DFT results

Formula	Symmetry	System	lab value	Method	Remark	Result
AlSc2N3	#71	under biaxial strain of +1.5% in the (001) plane	-	r2SCANh	-	calculated band gap 1.60 eV
Mo3Ti3C2P4	#164	-	-	PET-OMAD-S (machine-learned potential)	-	shear modulus (Hill average) 119.4 GPa; Young's modulus (Hill average) 300.4 GPa; elastic constant C11 315.2 GPa; elastic constant C12 103.1 GPa; elastic constant C13 161.1 GPa; elastic constant C33 426.5 GPa
CdAg	#123	-	-	LDA	-	elastic constant C13 111.7 GPa; elastic constant C33 117.6 GPa; elastic constant C44 61.51 GPa; Poisson's ratio (Hill average) 0.404; longitudinal speed of sound in a polycrystal 3.684 km/s; transverse speed of sound in a polycrystal 1.476 km/s
Mn2MgSe3	#63	under biaxial strain of +1.5% in the (001) plane	-	PBE	-	lattice constant a 3.878 Å; lattice constant b 20.18 Å; lattice constant c 6.228 Å; density 5.058 g/cm³; mean distance to the nearest neighbour 2.714 Å; shortest distance from Se to its first shell of neighbours 2.701 Å
GeSi2N4	#9	-	-	PBE+D3(BJ)	doubtful: it includes the strain energy of another functional's geometry	energy of formation -0.79 eV per atom
ordered GaAs0.25Sb0.75	#42	-	GaAs0.25Sb0.75 (alloy, F-43m): band gap 0.68 eV (polycrystal, 300 K, optical)	r²SCAN	-	calculated band gap 0.41 eV
GaAlPSb	P3m1	-	-	rVV10	-	density 4.006 g/cm³; mean distance to the nearest neighbour 2.483 Å; lattice constant a 4.163 Å; lattice constant c 6.890 Å; mean distance from the P site to its 4 nearest neighbours 2.484 Å
TiWSi2	#26	-	-	MACE-MPA-0 (machine-learned potential)	doubtful: it relaxed to a cell whose proportions differ from the given one's by over 8%	energy of formation -0.41 eV per atom
θ-aluminum oxide	#12	uniaxial strain ε = +0.8% along [010]	-	BLYP+D3(BJ)	-	hole mass (harmonic mean over directions) 3.711 m_e
tetragonal barium carbide	#139	-	highest zone-centre phonon 1832 cm⁻¹ (powder)	rSCAN	without LO-TO splitting	top optical phonon 1903 cm⁻¹
HfRuC	P-62m	-	-	PBE	-	volume 12.5 Å³ per atom
Nb2W	#164	under biaxial strain of +1% in the (0001) plane	-	LDA	without LO-TO splitting	top optical phonon 226 cm⁻¹
wurtzite cadmium sulphide	-	under biaxial strain of +1.2% in the (0001) plane	unstrained CdS (P63mc): band gap 2.4 eV (bulk)	PBE0@PBE	-	calculated band gap 2.80 eV
Nb2HfCN2	#164	-	-	MACE-MPA-0 (machine-learned potential)	-	volume 11.4 Å³ per atom
VZrN2	#123	-	-	PBE	not the ground state	bulk modulus 231 GPa
ordered Sc0.8In0.2N	#166	-	-	PBE	-	calculated smallest direct gap 1.423 eV
Pb4SnSe5	R-3m	+1% biaxial strain in the (0001) plane	-	PBEsol	-	volume 28.2 Å³ per atom
GaTe	-	sheet	-	rSCAN	-	ionization potential 5.60 eV
WNbO5	#26	-	-	PBE	-	energy of formation -2.30 eV per atom
Bi3Sr2K5	#139	-	-	PET-OMat-S (machine-learned potential)	-	lowest optical phonon at the zone centre (negative if imaginary) 26.67 cm⁻¹
HgZn2S3	P3m1	-0.5% biaxial strain in the (0001) plane	-	PET-MAD-S 1.6 (machine-learned potential)	-	volume 21.5 Å³ per atom
NaInO2	R-3m	-	NaInO2 (rhombohedral delafossite, R-3m): band gap 3.9 eV (powder, diffuse reflectance spectroscopy)	HSE06@PBE	-	calculated band gap 2.22 eV
CaK2H2Cl2	#123	-	-	HSE06@PBE	-	calculated smallest direct gap 4.826 eV
MoW2VS8	#156	P = 0.5 GPa	-	PBE	-	net moment 0.06 μB per atom